barium hexafluoroiridate(IV) (R-3m), +3% [11-20] uniaxial strain by r2SCAN meta-GGA (remark: doubtful) -> energy relative to the unstrained cell 2.002 meV/atom
Co8NiAg (P3m1) by SevenNet-0 (machine-learned potential) (remark: without LO-TO splitting) -> highest zone-center phonon 290 cm⁻¹
PdGeS (Pca2_1), -0.75% isotropic strain within the (010) plane by HSE06+BSE -> median energy of the optical transitions 2.532 eV
Co2PtPd (P4/mmm), +0.5% [001] uniaxial strain by DFT-LDA -> magnetic moment 1.1 μB per atom
Zr12ScAl5N6 (P-62m) by PET-OMat-S (machine-learned potential) -> lowest optical phonon at the zone centre (negative if imaginary) 65.01 cm⁻¹
Ca5Ag4Al (P4/mmm) by rev-vdW-DF2 (remark: doubtful: it includes the strain energy of another functional's geometry) -> formation energy -0.3 eV per atom
Ni2CoAl4 (P4/mmm) by WC -> density of states within about 0.2 eV of the Fermi level 0.599 states/eV per atom, spin polarisation near the Fermi level -13.70 %, largest spin moment on one atom 0.495 μB
Ti4Ir3 (R-3) by HSE06 hybrid DFT -> density of states within about 0.4 eV of the Fermi level 0.707 states/eV per atom
full-Heusler MnCo2Ge by MS-PBEl -> theoretical band gap 0.0 eV; vs experimental value: band gap 0 eV (L21 Heusler, metallic, no gap)
H4MnBi3NS6 (R3) by HISS -> theoretical band gap 2.5 eV
TiCo2PtSi4 (Pm) by OFR2 (remark: doubtful: it includes the strain energy of another functional's geometry) -> formation energy -0.4 eV per atom
Ba3CaSn2O9 (P-3m1) by MS2 (remark: doubtful: it includes the strain energy of another functional's geometry) -> formation energy -2.4 eV per atom
Ba3MnSb2O6 (P-3m1), at a pressure of 6 GPa by r2SCAN meta-GGA -> magnetic moment 0.4 μB per atom
hafnium diselenide (Pca2_1) by RS-DDH -> theoretical smallest direct gap 1.584 eV; vs experimental value: HfSe2 (1T, P-3m1): smallest direct gap 2.02 eV (reflectivity)
Sn4As3P (Pm-3m) by DFT (PBEsol) (remark: doubtful) -> density of states within about 0.2 eV of the Fermi level 0.281 states/eV per atom
selenium dioxide (Pmc2_1), (010) biaxial strain, ε_∥ = +2%, ε_⊥ = 0 by rev-vdW-DF2 (remark: doubtful: it relaxed to a cell whose proportions differ from the given one's by over 8%) -> electron effective mass 0.94 electron masses